First-principles data

In the lab, SiC (alpha, wurtzite, P63mc) shows an electron mass of 0.6 m_e (300 K).
Task: estimate the DFT (PBE) result for SiC (space group P3m1).
Answer: electron band mass 0.35 m0

Task: estimate the r2SCAN meta-GGA result for α-Sc ((10-10) plane strained biaxially by +0.75%).
Answer: DOS within ~0.2 eV of EF 1.966 states/eV per atom, average vF 2.321 10⁵ m/s, energy difference ΔE with respect to the unstrained lattice 0.935 meV/atom and average of the two in-plane principal stresses (tension taken as positive) 0.744 GPa

Q: What does r2SCAN meta-GGA give for CaNb2O6 (space group P4_2/mnm) ((001) plane strained biaxially by -1.2%)?
A: The computed lowest direct bandgap is 2.530 eV.

As measured, InN (wurtzite, P63mc) has a band gap of 0.69 eV (298 K).
Task: estimate the r2SCAN meta-GGA result for B1 InN.
Answer: computed E_gap 0.4 eV

Experimentally, unstrained SrHfO3 (cubic perovskite, Pm-3m) has a band gap of 6.1 eV.
Task: estimate the GLLB-SC result for SrHfO3 (space group P4/mbm) (-1.5% uniaxial strain along [110]).
Answer: computed E_gap 6.8 eV

Task: estimate the PBEsol+D3(BJ) result for Hg6SSe3Te2 (space group P3m1) (lattice parameters set to Cd6SSe3Te2 values).
Answer: computed E_gap 0.0 eV

Q: What does HSE06@PBE give for a two-dimensional crystal of GeSe (+2% in-plane biaxial strain)?
A: The IP is 4.7 eV.

Experimentally, unstrained ZnS (F-43m) has a highest zone-centre phonon of 277.5 cm⁻¹ (16 K, Raman scattering).
Q: What does DFT (PBEsol) give for cubic ZnS ((001) in-plane biaxial strain of +2.4%, no out-of-plane cell relaxation) (remark: without LO-TO splitting)?
A: The highest phonon wavenumber at q = 0 (without LO–TO splitting) is 257 cm-1.

Measurements on NiSi (Pnma) find a volume of 12.15 Å³/atom (diffraction).
Task: estimate the DFT (PBE) result for NiSi (space group Pmmn).
Answer: cell volume per atom 12 Å³ per atom

Task: estimate the r²SCAN+SOC result for Pb2SnTiO6 (space group Fm-3m) ((001) plane strained biaxially by -0.75%).
Answer: computed lowest direct bandgap 2.757 eV

Q: What does DFT (PBEsol) give for Ru2B3 (space group P6_3/mmc) ((0001) plane strained biaxially by +1%)?
A: The DOS within ~0.2 eV of EF is 0.204 states/eV per atom, the energy difference ΔE with respect to the unstrained lattice is 3.642 meV/atom and the average of the two in-plane principal stresses (tension taken as positive) is 6.032 GPa.

Task: estimate the SCAN result for Ge2Bi2STe4 (space group Cm).
Answer: computed lowest direct bandgap 0.485 eV

Q: What does DFT (PBEsol) give for CdHgSTe (space group P3m1) ((0001) plane strained biaxially by -1%)?
A: The cell volume per atom is 29 Å³ per atom.

Task: estimate the DFT (PBE) result for orthorhombic perovskite BaTiO3 (+4.5% strain applied along the [100] axis).
Answer: directionally averaged hole effective mass (harmonic mean) 1.254 m0, energy difference ΔE with respect to the unstrained lattice 13.71 meV/atom and stress along the uniaxial loading direction (positive for tension) 7.298 GPa

Q: What does WC give for YScN2 (space group P4/mmm)?
A: The bulk modulus B is 181 GPa.

Task: estimate the DFT (PBEsol) result for AgPbF6 (space group P-1).
Answer: crystallographic density Dx 5.418 g cm⁻³, average distance from each atom to its closest neighbor 2.068 Å, lattice parameter a 5.431 Å, unit-cell parameter b 5.461 Å, unit-cell parameter c 5.822 Å and average Pb-site bond length (6 nearest neighbors) 2.106 Å